Calculated properties

At the r²SCAN+SOC level, ordered CaPd2As1.5Sb0.5 in P-4m2 (in the Ba2Pd4As3Sb lattice) shows a theoretical band gap of 0.0 eV. At the GLLB-SC level, RbIBr2 in R-3m (+1.2% uniaxial strain along [0001]) shows a theoretical band gap of 3.7 eV. According to r²SCAN+D4, ordered Mg0.4Cd0.6Te in I-4m2 has a theoretical band gap of 1.9 eV. When Mg0.4Cd0.6Te (alloy, F-43m) is measured, the band gap is 2.35 eV (film, 5 K). At the r2SCAN level, Ba3Y2MoO9 in P-3m1 shows a theoretical band gap of 2.2 eV. According to r²SCAN50, C18H14O2Se2 in P-1 (biaxially strained by +3% in the (001) plane, cell otherwise fixed) has a theoretical band gap of 3.8 eV. At the DD-r²SCANH level, C10H10O4S2 in P-1 shows a theoretical band gap of 5.4 eV. At the HSE06 level, InAsS3Se in P1 shows a theoretical band gap of 2.8 eV. At the BEEF-vdW level, Ti2CrSi6 in C222 shows a theoretical band gap of 0.0 eV. At the HISS+SOC level, Ca2RuCoSn4 in Amm2 shows a theoretical band gap of 0.0 eV. According to HSE06, Hg3Be5S7Se in P3m1 has a theoretical band gap of 1.3 eV. At the r2SCAN level, Si5Ge6C in P3m1 (+0.75% strain applied along the [0001] axis) shows a theoretical band gap of 0.0 eV. At the BLYP level, NaAu2PO4 in I-42m shows a theoretical band gap of 0.0 eV.